Calculated properties

## YNiAl4Si2 (R-3m)
HSE06 results
calculated bandgap: 0.00 eV

## BaGd2Se3 (P-3m1)
r²SCAN results
remark: not the ground state
cell volume per atom: 27.9 Å³/atom

## ZrVCu2Ga4 (P4mm)
HSE12s results
cell volume per atom: 15.3 Å³/atom

## ScGeIO6 (P312), at the lattice parameters of ScPbIO6
PBEsol results
remark: doubtful: two programs disagree under PBEsol
photon energy at which the absorption coefficient reaches 10 μm⁻¹: 2.118 eV
k (589 nm): 0.463
real refractive index (193 nm): 2.120

## Sr3CaS4 (P4/mmm)
mBEEF results
harmonic mean of the directional hole effective masses: 0.628 m_e

## RuCoCuAl (P4mm), +2.25% shear strain between [001] and [110]
r²SCAN results
density of states within about 0.2 eV of the Fermi energy: 0.737 states/eV per atom
average vF: 3.234 10⁵ m/s
spin polarization near the Fermi level: -63.70 %
largest local spin magnetic moment μ_spin: 1.358 μB
energy difference ΔE with respect to the unstrained lattice: 2.787 meV atom⁻¹
shear stress τ: 3.253 GPa

## In3GaSb4 (P4/mmm)
r²SCAN results
calculated density: 6.877 g/cm3
average nearest-neighbor distance: 2.946 Å
lattice parameter along the a axis: 4.264 Å
c: 11.97 Å
average distance from the Ga site to its 6 nearest neighbors: 2.966 Å

## ordered Cd0.75Hg0.25S (Amm2), biaxially strained by -0.75% in the (010) plane
HSE06 results
calculated bandgap: 1.77 eV

## C4H5NO3 (P212121), P = 2 GPa
r2SCAN+D3(BJ) results
cell volume per atom: 8.1 Å³/atom
measured: C4H5NO3 (P212121) at ambient pressure: volume 9.41 Å³/atom (133 K, diffraction)

## CuSiPS (R3m)
r²SCAN results
cell volume per atom: 17.7 Å³/atom

## Ti2Nb3CrN6 (P3m1)
MACE-MPA-0 (machine-learned potential) results
cell volume per atom: 10.0 Å³/atom

## Ta2W3Sn (Cmmm)
PET-OMAD-S (machine-learned potential) results
ΔEf: 0.17 eV atom⁻¹